When the (0001) LiZn3 surface [No. 194] (6.6 Å slab) is calculated with r²SCAN, the E_vac − E_F is 4.26 eV. As measured, MgGeN2 (Pna21) has a band gap of 4.28 eV (film, optical transmittance). We ran PBEsol on MgGeN2 [No. 166] and found that its calculated band gap E_g is 2.37 eV. We ran r²SCAN on the (0001) omega-phase Zr surface (14.7 Å slab) and found that its average DOS within approximately ±0.2 eV of the Fermi level is 0.952 states/eV per atom. When CoTiO3 [No. 148] is calculated with r²SCAN, the magnetization M is 0.60 μB/atom. We ran r²SCAN on LiAgReI6 [No. 146] and found that its calculated band gap E_g is 0.88 eV. When the neutral Ge self-interstitial in Si5GeN8 [No. 6] (supercell size: 28 atoms) is calculated with PBE, the maximum atomic displacement in the host lattice is 0.244 Å. When Hf2SeS3 [No. 8] is calculated with PET-MAD-S 1.6+D3(BJ) (machine-learned potential), the formation energy per atom is -1.81 eV per atom. When Al10Ga2C3 [No. 5] is calculated with PBE, the average volume per atom is 19.6 Å³ per atom. When a free-standing 2D crystal of SnPtS4 [No. 12] (4-layer stack) is calculated with PBE+D3(BJ), the electron effective mass is 0.49 mₑ. When HfTiSn2O8 [No. 156] is calculated with PBE (remark: doubtful), the electron effective mass is 2.70 mₑ. When the (010) surface of KNa2Cl3 [Immm] (14.8 Å film) is calculated with PBEsol, the surface energy is 0.13 J/m2. When the (0001) C40 TaGe2 surface (6.7 Å slab) is calculated with PBE, the average DOS within approximately ±0.2 eV of the Fermi level is 0.943 states/eV per atom. When a free-standing 2D crystal of Zr2S2SeTe [No. 6] (1 monolayer) is calculated with r²SCAN+D3(BJ)-ATM, the ionization potential is 5.31 eV. We ran PET-OMAD-S (machine-learned potential) on the (100) Cu3Ti-type Cu3Sn surface (6.4 Å slab) and found that its surface energy is 1.02 J/m2. When Al3Cu [No. 221] is calculated with PBE, the average DOS within approximately ±0.4 eV of the Fermi level is 0.359 states/eV per atom, the isotropically averaged Drude plasma energy is 10.51 eV and the ρ × λ (directional average) is 6.151 10⁻¹⁶ Ω m². We ran r²SCAN on La2GaAl2As [No. 44] and found that its average DOS within approximately ±0.2 eV of the Fermi level is 0.207 states/eV per atom.